TiGaO3 (titanium gallium oxide) (R3c) | HSE06 hybrid DFT | net spin moment 0.2 μB/atom
TaNb2CN2 (P-6m2), neutral Nb-on-Ta antisite (NbTa), +1.5% biaxial strain in the (0001) plane of the ordered structure, 24-atom supercell, referenced to the pure elements | optB88-vdW (remark: doubtful: it includes the strain energy of another functional's geometry) | ΔE_f 0.0 eV
ScInSi2O7 (C2) | r2SCAN meta-GGA (remark: doubtful: it includes the strain energy of another functional's geometry) | formation energy from the elements -3.0 eV/atom
(100)-oriented SiGe5 surface (I-4m2), H-terminated 4.0 Å slab | r2SCAN meta-GGA | electron affinity χ 2.8 eV
(11-20)-oriented delafossite PdCoO2 surface, 5.7 Å thick | DFT (PBE) | work function 4.8 eV; vs expt.: PdCoO2 (R-3m): work function = 7.8 eV (single crystal, (0001) face, scanning tunnelling microscopy)
Ti3CN2 (I4/mmm) | DFT (PBEsol) | a-axis length 2.991 angstrom | c lattice constant 12.74 angstrom | density ρ 5.353 g cm⁻³ | average nearest-neighbor distance 2.108 angstrom | minimum atomic pair distance r_min 2.102 angstrom
(110)-oriented B2 RuAl surface, 6.3 Å thick | revPBE | work function 4.6 eV
ErTaO4 (erbium tantalum oxide) (I-4m2), (100)-oriented surface, 8.0 Å thick | DFT (PBEsol) | largest local magnetic moment (spin contribution) 2.868 μ_B